First-principles data

In the lab, unstrained MgTiO3 (geikielite, R-3) shows a band gap of 3.7 eV. HSE06 predicts that MgTiO₃ [C2/m] (biaxially strained by +4.5% in the (001) plane, cell otherwise fixed) has a computed min. direct gap of 4.566 eV. WC gives ordered MgSe₀.₂₅Te₀.₇₅ [P4̄m2] a computed min. direct gap of 2.077 eV. PBE predicts that an ultrathin sheet of CuO (at the lattice parameters of SnO) has a work function Φ of 5.0 eV. PBE gives Sc₂HfGeO₇ [Cmc2₁] a theoretical density of 5.632 g/cm^3, a mean nearest-neighbour (NN) spacing of 1.950 Å, a cell length a of 3.542 Å, a lattice parameter b of 28.70 Å, a unit-cell edge length c of 5.256 Å and a mean bond length between the Hf site and its 5 nearest neighbours of 2.060 Å. MACE-MPA-0 (machine-learned potential) gives Cu3Ag3Sn2 [Pmm2] a Hill shear modulus of 22.31 GPa, a modulus of elasticity (Hill average) of 61.20 GPa, a ν_VRH of 0.371, a longitudinal wave speed cL in a polycrystal of 3.454 km/s, an aggregate shear-wave velocity VS of 1.562 km/s and a Debye temperature from elastic constants of 203.7 K. PET-MAD-S 1.6 (machine-learned potential) gives K₅AgSe₃ [P6̄2m] a volume of 36 Å³/atom. PET-MAD-S 1.6 (machine-learned potential) gives CoNiSi₂ [Pmn2₁] (biaxially strained by +2% in the (001) plane, cell otherwise fixed) a strain energy Es of 11.40 meV atom⁻¹ and an average of the two in-plane principal stresses (tension taken as positive) of 7.469 GPa. Measurements on BaFeO3 (R3m) find a volume of 13.08 Å³/atom (293 K, diffraction). BLYP predicts that cubic BaFeO₃ [Pm3̄m] (AFM, alternating (110) planes) has a volume of 13 Å³/atom. PBEsol gives Cs₂BaSnBr₂Cl₄ [I4/mmm] a hole effective mass (harmonic mean over directions) of 0.527 m_e. PBE gives Ge₂CSe₆ [C222] a theoretical density of 3.754 g/cm^3, a mean nearest-neighbour (NN) spacing of 2.197 Å, a cell length a of 6.501 Å, a lattice parameter b of 12.33 Å, a unit-cell edge length c of 6.966 Å and a first-shell ⟨d⟩ at the Se site of 2.219 Å. PBE gives delafossite YCuO₂ [R3̄m] (+1% uniaxial deformation along [0001]) a softest optical mode frequency at q = 0 (negative if unstable) of 121.2 cm^-1. r2SCAN predicts that BaCuBi [P6₃/mmc] (under 1 GPa pressure) has a mean density of states in a window of roughly ±0.2 eV centred on EF of 0.081 states/eV per atom.